First-principles data

1. Ge4STe3 (Pm): HSE06@PBE calculated E<sub>g</sub> 0.6 eV
2. rock-salt CaO (Fm-3m, #225), +1% biaxial strain parallel to (001): DFT-PBEsol calculated E<sub>g</sub> 3.5 eV; vs observed: unstrained CaO (NaCl type, Fm-3m): band gap 7.0 eV (approximate value)
3. ordered Hf<sub>0.25</sub>Zr<sub>0.75</sub>O<sub>2</sub> (I-42m, #121), -3.6% biaxial strain parallel to (001): PW91 calculated E<sub>g</sub> 4.4 eV
4. CsRbSnBr2Cl4 (I-4m2): HSE06@PBE calculated E<sub>g</sub> 3.2 eV
5. SnO<sub>2</sub> (P3<sub>1</sub>21, #152): GW (G0W0 from PBE) calculated E<sub>g</sub> 3.4 eV; vs observed: SnO2 (tetragonal): band gap 3.6 eV (bulk value)
6. Co3Ir (Pmm2), +3% biaxial strain in the (001) plane: DFT-PBEsol calculated E<sub>g</sub> 0.0 eV
7. GeBiSb<sub>3</sub>Te<sub>7</sub> (P3m1, #156): HSE06@PBE (remark: doubtful: the step to a band edge, which was taken from another method's bands, may not hold here) calculated E<sub>g</sub> 0.3 eV
8. InBP<sub>2</sub> (P-4m2, #115), +1% biaxial strain parallel to (001): DFT-HSE06 calculated E<sub>g</sub> 1.0 eV
9. Sn5Si3 (Cm), +2.25% shear strain between [010] and [001]: TPSS calculated E<sub>g</sub> 0.0 eV
10. Ni<sub>3</sub>Au (R-3m, #166): DFT-PBEsol calculated E<sub>g</sub> 0.0 eV
11. CaTiO<sub>3</sub> (Amm2, #38): HSEsol calculated E<sub>g</sub> 3.7 eV; vs observed: CaTiO3 (Pnma): band gap 3.49 eV
12. InGa<sub>2</sub>SbAs<sub>2</sub> (P3m1, #156): TPSS calculated E<sub>g</sub> 0.0 eV
13. Ga<sub>2</sub>LuAlO<sub>6</sub> (R3, #146): DFT-PBEsol calculated E<sub>g</sub> 3.6 eV
14. Mg<sub>3</sub>Cd<sub>3</sub>Zn<sub>2</sub>O<sub>8</sub> (Pmm2, #25), -3% biaxial strain parallel to (001): DFT-PBE calculated E<sub>g</sub> 0.9 eV
15. ordered Zr<sub>0.5</sub>Ti<sub>0.5</sub>O<sub>2</sub> (Pmn2<sub>1</sub>, #31), +2% biaxial strain parallel to (001): DFT-PBE calculated E<sub>g</sub> 3.1 eV; vs observed: unstrained Zr0.5Ti0.5O2 (alloy, Pbcn): band gap 3.65 eV (diffuse reflectance at room temperature)
16. LaSnScTiO<sub>6</sub> (F-43m, #216), cell parameters taken from LaSnAlTiO<sub>6</sub>: DFT-r2SCAN calculated E<sub>g</sub> 2.5 eV
17. ScInGa<sub>2</sub>Al<sub>2</sub>N<sub>6</sub> (Cm, #8), +1% biaxial strain parallel to (100): DFT-r2SCAN calculated E<sub>g</sub> 2.4 eV
18. In<sub>2</sub>GaAlSb<sub>4</sub> (P-4m2, #115): DFT-r2SCAN calculated E<sub>g</sub> 0.4 eV
19. Nb<sub>2</sub>WMoS<sub>8</sub> (Pmm2, #25), +3% biaxial strain parallel to (010): r²SCAN+rVV10 calculated E<sub>g</sub> 0.0 eV
20. wurtzite AlN (P6<sub>3</sub>mc, #186), -0.8% biaxial strain parallel to (10-10): DFT (LDA) calculated E<sub>g</sub> 4.2 eV; vs observed: unstrained AlN (wurtzite, P63mc): band gap 6.2 eV (298 K)
21. HgAl<sub>2</sub>Te<sub>4</sub> (I-4, #82), under 4 GPa pressure: DFT-HSE06 calculated E<sub>g</sub> 1.6 eV
22. Zn<sub>2</sub>SnSiO<sub>6</sub> (R3, #146), +2.4% biaxial strain parallel to (0001): HSE06@PBE calculated E<sub>g</sub> 3.8 eV
23. LiPdGaCl<sub>6</sub> (P-31c, #163): DFT (LDA) calculated E<sub>g</sub> 0.0 eV
24. TiPt<sub>7</sub>Si<sub>5</sub>Ge<sub>3</sub> (Pm, #6): MS2 calculated E<sub>g</sub> 0.0 eV